Calculated properties

When the (10-10) facet of CoFe (R-3m) (film 3.6 angstroms in thickness) is calculated with DFT (PBE), the theoretical bandgap energy is 0.00 eV. In experiments on bulk CoFe (phase not stated), the band gap is 0 eV (metallic, no gap).

When the (001) facet of rock-salt lanthanum monotelluride (Fm-3m) (film 19.5 angstroms in thickness) is calculated with DFT (PBE), the theoretical bandgap energy is 0.00 eV. In the lab, bulk LaTe (NaCl type, Fm-3m) shows a band gap of 0 eV (a metal, no gap).

We ran PBE0@PBE on a 2D sheet of germanium diiodide (GeI2) (R-3m) (thickness of 3 layers) and found that its theoretical bandgap energy is 3.35 eV. Experimentally, bulk GeI2 (P-3m1) has a band gap of 2.59 eV (optical measurement).

We ran DFT (PBEsol) on thortveitite-type indium disilicate and found that its theoretical bandgap energy is 2.85 eV.

When Pb2HfTiO6 (P4/mmm) is calculated with LDA+U, the theoretical bandgap energy is 2.28 eV.

We ran DFT (PBE) on the (100) surface of orthorhombic MgGeN2 (Pna21) (8.2 Å film) and found that its theoretical bandgap energy is 1.37 eV. In the lab, MgGeN2 (Pna21) shows a band gap of 4.28 eV (film, optical transmittance).

When a sheet of ScGe2SbSe5 (P3m1) (1 layer) is calculated with hybrid DFT (HSE06), the theoretical bandgap energy is 1.03 eV.

We ran HSE06@PBE on a 2D sheet of ZnSiCl6 and found that its theoretical bandgap energy is 5.34 eV.

When In3P2As (C2221) is calculated with HSE06+D3(BJ), the theoretical bandgap energy is 0.85 eV.

We ran DFT (r2SCAN) on CoSBr (Pmmn) (remark: doubtful: so small a gap may close between the k-points) and found that its theoretical bandgap energy is 0.09 eV.

We ran PBE0@PBE on the (110) facet of rock-salt barium sulfide (Fm-3m) (film 13.3 angstroms in thickness) and found that its theoretical bandgap energy is 3.50 eV. Measurements on bulk BaS (NaCl type, Fm-3m) find a band gap of 3.81 eV (single crystal, 2 K, indirect, X conduction band to Γ valence band).

When the (11-20) facet of ordered Cd0.5Zn0.5S (R3m) (film 9.8 angstroms in thickness) is calculated with hybrid DFT (HSE06), the theoretical bandgap energy is 3.07 eV.